Relaxed structures from a DFT study of P on N's site in Si3N4 (P63/m)

They can include metastable forms and reference structures, such as a clean host or a free molecule. Learned potentials proposed many of the starting structures, and made any amorphous part.

A periodic cell (N47PSi36, charge +2), relaxed in r2SCAN with forces of up to 0.16 eV/Å left:
84
Lattice="3.8028 -6.5866 5.8122 -7.6055 0 5.8122 -3.8028 -6.5866 -5.8122" pbc="T T T"
N -2.726 -8.781 -2.186
N -6.161 -6.401 -2.163
N -2.468 -4.582 -2.157
Si -3.563 -9.287 -0.772
N -8.825 -6.866 -0.79
N -1.455 -6.724 -0.762
N -5.096 -8.534 -0.706
Si -6.219 -5.442 -0.712
Si -1.598 -4.988 -0.72
N -4.837 -4.396 -0.71
N -1.358 -1.975 -0.73
N -0.916 -11.005 -0.592
N -2.573 -8.931 0.728
N -7.539 -8.809 0.74
N -0.031 -8.641 0.737
Si -5.973 -8.099 0.731
Si -8.904 -7.774 0.691
Si -1.349 -7.53 0.72
N -6.188 -6.384 0.735
N -2.417 -4.576 0.742
Si -4.022 -3.912 0.741
N -3.791 -2.204 0.714
Si -2.192 -1.554 0.734
Si -1.028 -9.969 0.812
N -8.96 -6.791 2.148
Si -2.469 -12.066 2.214
N -3.821 -11.001 2.166
N -1.16 -10.889 2.234
Si -3.591 -9.303 2.232
N -5.116 -8.523 2.176
N -1.463 -6.728 2.201
Si -6.238 -5.428 2.178
Si 1.411 -5.416 2.187
Si -9.234 -5.06 2.237
Si -1.576 -4.995 2.192
N -7.646 -4.385 2.155
N -4.829 -4.416 2.191
N 0.033 -4.379 2.184
Si -7.396 -2.667 2.17
Si 0.263 -2.668 2.153
N -1.324 -1.973 2.178
N -6.222 -11.231 3.547
Si -7.755 -10.471 3.622
N -2.782 -8.763 3.648
N -0.009 -8.75 3.612
Si -5.98 -8.078 3.637
Si 1.602 -8.118 3.634
Si -8.962 -7.723 3.62
Si -1.394 -7.719 3.635
N -6.207 -6.368 3.639
N 1.468 -6.38 3.639
N -2.394 -4.586 3.645
Si -3.996 -3.931 3.635
N -6.569 -2.172 3.61
N -3.744 -2.232 3.604
Si -2.163 -1.54 3.633
Si -5.125 -1.211 3.584
Si -0.243 -10.456 3.659
N -7.577 -8.762 3.653
Si -5.356 -11.755 4.935
N -3.819 -10.991 5.077
Si -3.597 -9.272 5.098
N -5.191 -8.578 5.096
N -1.386 -6.788 5.08
Si 1.375 -5.508 5.106
Si -6.217 -5.411 5.087
Si -1.57 -5.072 5.07
N -7.598 -4.37 5.075
N -4.808 -4.41 5.089
N 0.055 -4.405 5.086
Si -7.363 -2.658 5.073
P -6.989 -12.073 6.373
N -2.782 -8.766 6.532
Si -5.995 -8.079 6.541
Si -1.368 -7.758 6.518
N -6.186 -6.36 6.544
N -2.411 -4.631 6.502
Si -3.989 -3.926 6.536
N -6.524 -2.183 6.516
N 1.41 -6.407 6.563
Si -1.598 -5.109 7.926
N -5.197 -8.583 7.981
N -1.372 -6.817 7.967
N -4.797 -4.396 8.013

A periodic cell (N47PSi36, charge -2), relaxed in r2SCAN with forces of up to 0.22 eV/Å left:
84
Lattice="3.8028 -6.5866 5.8122 -7.6055 0 5.8122 -3.8028 -6.5866 -5.8122" pbc="T T T"
N -2.782 -8.7 -2.19
N -6.169 -6.378 -2.184
N -2.495 -4.701 -2.077
N -1.172 -10.762 -0.761
N -8.701 -6.902 -0.83
Si -3.558 -9.254 -0.732
N -5.157 -8.543 -0.728
N -1.371 -6.8 -0.698
Si -6.254 -5.434 -0.716
Si -1.597 -5.086 -0.698
N -4.869 -4.378 -0.687
N -1.365 -1.976 -0.721
N -7.566 -8.795 0.736
N 0.026 -8.751 0.746
N -2.799 -8.732 0.739
Si -5.995 -8.098 0.731
Si -1.365 -7.759 0.733
Si -8.925 -7.692 0.74
N -6.193 -6.375 0.738
Si -4.027 -3.92 0.748
N -3.787 -2.197 0.721
Si -2.198 -1.49 0.72
N -2.437 -4.631 0.764
Si -0.036 -10.509 0.927
Si -9.426 -4.971 2.091
Si -2.421 -11.982 2.193
N -3.83 -10.979 2.173
Si -3.585 -9.264 2.186
N -5.159 -8.537 2.19
N -8.855 -6.763 2.227
N -1.395 -6.801 2.191
Si -6.316 -5.417 2.187
Si 1.396 -5.41 2.193
Si -1.578 -5.078 2.191
N -7.689 -4.365 2.169
N -4.861 -4.419 2.187
N 0.005 -4.374 2.195
Si -7.407 -2.673 2.187
Si 0.248 -2.653 2.172
N -1.341 -1.945 2.16
N -1.135 -10.859 2.283
N -6.248 -11.22 3.56
N -7.571 -8.777 3.634
Si -6.005 -8.091 3.641
Si 1.607 -8.07 3.65
Si -1.376 -7.753 3.637
Si -8.936 -7.717 3.634
N -6.188 -6.365 3.647
N -2.435 -4.666 3.631
Si -4.01 -3.957 3.619
N -3.737 -2.265 3.556
N -6.553 -2.191 3.629
Si -2.178 -1.517 3.624
Si -5.106 -1.229 3.581
Si -7.839 -10.478 3.66
Si -0.211 -10.485 3.672
N -2.796 -8.757 3.651
N 0.022 -8.763 3.667
N 1.408 -6.348 3.654
Si -5.426 -11.819 4.985
N -3.866 -10.996 5.089
Si -3.613 -9.28 5.096
N -5.173 -8.535 5.104
N -1.409 -6.802 5.084
Si -6.229 -5.418 5.095
Si 1.399 -5.351 5.085
Si -1.597 -5.081 5.08
N -7.61 -4.379 5.101
N -4.818 -4.407 5.082
N -0.034 -4.375 5.088
Si -7.368 -2.659 5.093
P -7.059 -12.488 6.176
N -2.783 -8.776 6.536
Si -1.377 -7.76 6.521
N -6.189 -6.356 6.55
N 1.406 -6.341 6.539
N -2.447 -4.647 6.513
Si -4.014 -3.902 6.539
N -6.506 -2.215 6.537
Si -6.006 -8.087 6.566
N -5.127 -8.446 8.019
N -1.388 -6.818 7.967
Si -1.606 -5.086 7.956
N -4.821 -4.389 7.986

A periodic cell (N47PSi36, charge -1, atomic moments summing to 0.4 μB), relaxed in r2SCAN with forces of up to 0.19 eV/Å left:
84
Lattice="3.8028 -6.5866 5.8122 -7.6055 0 5.8122 -3.8028 -6.5866 -5.8122" pbc="T T T"
N -2.777 -8.696 -2.183
N -6.171 -6.362 -2.207
N -2.409 -4.594 -2.084
N -1.164 -10.816 -0.958
N -8.829 -6.843 -0.79
Si -3.579 -9.252 -0.742
N -5.152 -8.524 -0.737
N -1.391 -6.759 -0.714
Si -6.199 -5.427 -0.742
Si -1.557 -5.037 -0.671
N -4.799 -4.41 -0.65
N -1.345 -1.968 -0.726
Si -0.77 -10.348 0.729
N -7.556 -8.792 0.704
N -2.774 -8.739 0.73
N -0.085 -8.734 0.743
Si -5.984 -8.09 0.719
Si -8.914 -7.719 0.722
Si -1.406 -7.659 0.748
N -6.179 -6.368 0.726
N -3.785 -2.208 0.731
Si -2.192 -1.521 0.724
N -2.393 -4.595 0.773
Si -3.991 -3.919 0.77
Si -2.402 -11.949 2.137
N -3.832 -10.969 2.156
Si -3.584 -9.266 2.19
N -5.154 -8.532 2.176
N -8.823 -6.827 2.229
N -1.412 -6.753 2.21
Si -6.218 -5.433 2.184
Si 1.417 -5.421 2.186
Si -1.549 -5.03 2.212
N -7.595 -4.377 2.204
N -4.813 -4.418 2.199
N 0.042 -4.363 2.19
Si -7.401 -2.66 2.182
Si 0.253 -2.639 2.175
N -1.345 -1.972 2.169
Si -9.162 -5.115 2.31
N -1.163 -10.807 2.42
N -6.231 -11.24 3.535
Si -7.787 -10.482 3.544
N -7.553 -8.782 3.624
N -2.812 -8.711 3.649
Si -5.987 -8.096 3.634
Si 1.607 -8.071 3.649
Si -1.379 -7.732 3.644
N -6.163 -6.373 3.647
N 1.436 -6.355 3.644
N -2.412 -4.613 3.639
Si -3.99 -3.921 3.627
N -6.569 -2.155 3.623
N -3.755 -2.221 3.588
Si -2.181 -1.492 3.615
Si -5.124 -1.183 3.594
Si -0.186 -10.454 3.73
N 0.021 -8.74 3.686
Si -8.929 -7.753 3.661
Si -5.352 -11.717 4.95
N -3.789 -10.968 5.064
Si -3.601 -9.252 5.093
N -5.205 -8.589 5.107
N -1.4 -6.789 5.091
Si -6.201 -5.431 5.099
Si 1.394 -5.361 5.117
Si -1.584 -5.07 5.077
N -7.568 -4.37 5.114
N -4.81 -4.403 5.063
N -0.028 -4.37 5.079
Si -7.357 -2.647 5.091
P -6.743 -11.714 6.537
N -2.784 -8.758 6.541
Si -6.074 -8.137 6.548
Si -1.362 -7.757 6.524
N -6.193 -6.392 6.545
N 1.421 -6.395 6.531
N -2.432 -4.636 6.502
Si -3.992 -3.905 6.496
N -6.536 -2.139 6.535
Si -1.585 -5.091 7.929
N -4.802 -4.397 7.914
N -5.202 -8.576 7.992
N -1.379 -6.81 7.962
